Formula; Space group; Case; Method; Remark; Result; measured
ε-InSe; -; Cr-for-Se substitution (site 1 of 2), on 1 of 16 sublattice sites; r2SCAN+rVV10; -; "lattice parameter a 4.012 Å; lattice constant c 16.33 Å; doped-site bond distance d_avg, averaged over the 3 nearest neighbours 2.834 Å; ΔV_atom/V_atom -3.321 %"; -
SrPb2SnTe4; P4/mmm; neutral Sr vacancy, 32-atom cell; PBEsol; -; "calculated largest eigenvalue gap in the neighborhood of the Fermi level 0.542 eV; calculated HOMO-LUMO gap 0.000 eV"; -
(110)-oriented Co2TiSc surface; P4/mmm; slab thickness = 6.3 Å; PET-OMat-S (machine-learned potential); -; surface energy per unit area 1.6 J/m²; -
ZnIr2Y3Mg3; P31m; neutral Zn interstitial, supercell size: 27 atoms; LDA; -; mean density of states in a window of roughly ±0.4 eV centred on E_F 0.636 states/eV per atom; -
AlNi2Ti; P6_3/mmc; neutral Ti on the Ni site, supercell size: 32 atoms; HISS; -; mean density of states in a window of roughly ±0.4 eV centred on E_F 0.389 states/eV per atom; -
Zn2PdZr2; P4/mbm; -; PBEsol; -; atomic volume 17 Å^3/atom; -
SnTi2; P6_3/mmc; -; r²SCAN; -; "lattice parameter a 4.735 Å; lattice constant c 5.620 Å"; a = 4.653, c = 5.7 Å (diffraction)
GaAl5As3Sb3; Pm; Sn substituting for Al (site 2 of 5), 1 in 20; HSE06; -; "calculated largest eigenvalue gap in the neighborhood of the Fermi level 1.243 eV; calculated HOMO-LUMO gap 0.000 eV"; -
BiInAu2; P-6m2; -; HSE06; -; calculated energy band gap 0.0 eV; -
GaTi5Si2; I4/mcm; neutral Si vacancy defect, 32 atoms per supercell, pure elements as reference; r²SCAN; -; E_form 3.3 eV; -
Ru3Ir; P-6m2; (11-20) surface, 5.4 Å film; r²SCAN; -; surface energy per unit area 3.6 J/m²; -
Ag2CdGeS4; Pmn21; Sn substituting for Ge, 1 in 4; HSE06; -; ΔE_sub 0.0 eV; -
AlMg3Ba2; R-3m; neutral Mg on the Ba site, supercell size: 24 atoms; HSE06; -; mean density of states in a window of roughly ±0.4 eV centred on E_F 0.601 states/eV per atom; -
VCsP2S7; C2; Sb-for-P substitution, on 1 of 6 sublattice sites; r2SCAN+D3(BJ); doubtful: it includes the strain energy of another functional's geometry; ΔE_sub 1.6 eV; -
GaNi6Ta; P4/mmm; W-for-Ta substitution, on 1 of 4 sublattice sites; mBEEF; doubtful: it includes the strain energy of another functional's geometry; ΔE_sub 1.4 eV; -
Sc5MgN6; C2/m; -; PBEsol; -; B_0 197 GPa; -